Calculated properties

formula; space group; system; method; mean atomic volume [Å3/atom]; experiment
Ce2Co2PbGeH2; P4mm; -; SevenNet-l3i5 (machine-learned potential); 16.1; -
orthorhombic GeSe; -; -0.75% [010] uniaxial strain; r²SCAN+rVV10; 23.7; unstrained GeSe (Pnma): volume 22.57 Å³/atom (diffraction)
Co4CuAg; P4/mmm; -; r2SCAN; 12.1; -
C₄H₁₀Br₂CuN₁₀; #2; at 8 GPa; rVV10; 8.8; C4H10Br2CuN10 (P-1) at ambient pressure: volume 11.06 Å³/atom (295 K, diffraction)
TiMo2Al2; P4/mbm; -; HSEsol; 15.0; -
CuInS₂; #43; atomic ordering with I4̄2d symmetry; MACE-MPA-0 (machine-learned potential); 21.9; CuInS2 (I-42d): volume 21.22 Å³/atom (diffraction)
Ba₃Sr₂CaPd₃Ag₃; #5; (100) in-plane biaxial strain of +2%; MACE-MPA-0 (machine-learned potential); 32.3; -
CrIr₃; #221; +0.75% [111] uniaxial strain; PET-OMat-S (machine-learned potential); 14.0; -
ordered TaW₀.₈Mo₀.₂; #123; -1.5% [110] uniaxial strain; PET-MAD-S 1.6 (machine-learned potential); 16.8; -
WMoRuCo5; C2; -2.4% uniaxial strain along [010]; PET-OMat-S (machine-learned potential); 11.9; -
AgIn₂AsS₂; #119; -; optB88-vdW; 27.1; -
In5P2Sb3; Imm2; -; LDA; 30.1; -